Computed values

trigonal MgYCu2Si2 [P-3m1, no. 164] by PBEsol -> bulk modulus 102 GPa
Ta7NbPt2 [Amm2] by MACE-MPA-0 (machine-learned potential) -> bulk modulus 204 GPa
cubic CoZn [Pm-3m, no. 221] by MACE-MPA-0 (machine-learned potential) -> bulk modulus 158 GPa
Na2YScS4 [P2/m] by MACE-MPA-0 (machine-learned potential) -> bulk modulus 44 GPa
monoclinic NaAsS2 [C2/c, no. 15] by r²SCAN -> bulk modulus 27 GPa
TaNb7 [P4/mmm] by HSE06 -> bulk modulus 183 GPa
MgGeSe2 [P63mc] by rVV10 -> bulk modulus 36 GPa
Ba3Zn3SbAs2H3 [R3] by PET-OMAD-S (machine-learned potential) -> bulk modulus 47 GPa
Hf2SnSb3 [P-4m2] by HISS -> bulk modulus 99 GPa
tetragonal LuScZnIn [I4/mmm, no. 139] by HSE06 -> bulk modulus 70 GPa
cubic ScTiNi4 [F-43m, no. 216] by PBEsol -> bulk modulus 180 GPa
cubic TiPtCu4 [F-43m, no. 216] by PET-OMat-S (machine-learned potential) -> bulk modulus 159 GPa
zinc-blende BeS by AFQMC -> bulk modulus 101 GPa [observed: bulk modulus 105 GPa]
monoclinic CdMg2SO2 [Cm, no. 8] by MACE-MPA-0 (machine-learned potential) -> bulk modulus 74 GPa
cubic NaKHgTe [F-43m, no. 216] by PET-OMat-S (machine-learned potential) -> bulk modulus 17 GPa
monoclinic Cu3InGa2Te6 [Cm, no. 8] by PBEsol -> bulk modulus 53 GPa
Sc2Pt2Ni2ZnIn [P-4m2] by HISS -> bulk modulus 147 GPa
orthorhombic VMoIrRh [Pmmm, no. 47] by PET-OMat-S (machine-learned potential) -> bulk modulus 255 GPa
cubic Ca6InGaO2 [Fm-3m, no. 225] by MACE-MPA-0 (machine-learned potential) -> bulk modulus 53 GPa
trigonal AuPd2Sn [P3m1, no. 156] by PET-OMat-S (machine-learned potential) -> bulk modulus 94 GPa
Tl2CdPbBr6 [R3] by SevenNet-l3i5 (machine-learned potential) -> bulk modulus 20 GPa
LiAgGa2S4 [I-4] by PBEsol -> bulk modulus 58 GPa
VNbP2 [P-3m1] by PBEsol -> bulk modulus 191 GPa
tetragonal AgCuSc2Se4 [I-42m, no. 121] by PET-MAD-S 1.6+D3(BJ) (machine-learned potential) -> bulk modulus 59 GPa